First-principles data

Crystal	Symmetry	Case	Functional	Remark	Atomic volume [Å³/atom]	experiment
Sc2InAl2N5	Immm	at 1.5 GPa	DFT (PBEsol)	-	10.4	-
diiron trisulfide	R-3c	+1.5% uniaxial strain along [0001]	PET-MAD-S 1.6 (machine-learned potential)	-	13.6	-
FeCuHgAl	P4mm	at 8 GPa	CHGNet 0.3.0 (machine-learned potential)	-	13.9	-
Ga3AlP4	P3m1	+1% uniaxial strain along [0001]	DFT-LDA	-	20.2	-
Ru5Ni3	Pmm2	-2.4% biaxial strain in the (001) plane	DFT (PBEsol)	-	12.0	-
magnesium monoxide	Fm-3m	-	DFT (PBEsol)	-	9.4	volume = 9.33 Å³/atom (diffraction)
silver antimony diselenide	R-3m	-	DFT (PBEsol)	-	22.8	-
Zn2CdGa2GeO8	Cm	-	DFT (PBE)	-	11.7	-
ZrAgSiAs	P4/nmm	-	SevenNet-l3i5 (machine-learned potential)	-	18.0	-
FeIr	R-3m	+3% biaxial strain in the (0001) plane	PET-OMat-S (machine-learned potential)	-	13.7	-
Fe3Ir4Ni2Si3	P-3m1	-	DFT (PBE)	-	12.7	-
WSi3C4	P3m1	-	optB88-vdW	-	11.1	-
Nb2CN	P3m1	+3% biaxial strain in the (0001) plane	DFT (PBEsol)	-	13.5	-
Ta2W2S5Se3	Cm	+1.5% biaxial strain in the (100) plane	PBE+D3(BJ)	-	19.5	-
Ga2Si2O7	Fd-3m	at 6 GPa	rSCAN	-	8.4	-
MoAl	Cmme	-	optB86b-vdW	-	15.6	-
Ba2SrTi3O9	Cmmm	+0.5% biaxial strain in the (001) plane	MACE-MPA-0 (machine-learned potential)	-	12.9	-
tetragonal TlInSe2	I4/mcm	-	DFT (PBEsol)	-	27.0	volume = 27.90 Å³/atom (diffraction)
Cd4Hg2SSe5	P3m1	+1.6% biaxial strain in the (11-20) plane	PBE+D3	-	29.0	-
Fe3CoPdNi	Amm2	-0.75% uniaxial strain along [001]	MACE-MPA-0 (machine-learned potential)	-	12.3	-
ReIrCu2N6	R-3	-	DFT-LDA	-	9.9	-
SnSi7	Pm	-	DFT-LDA	-	21.0	-
rock-salt indium monoantimonide	-	-	DFT (PBEsol)	-	27.5	InSb (F-43m): volume = 33.98 Å³/atom (diffraction)
AlB7N8	Cmm2	-1% uniaxial strain along [100]	MACE-MPA-0+D3(BJ) (machine-learned potential)	doubtful: it relaxed to a cell whose proportions differ from the given one's by over 8%	10.3	-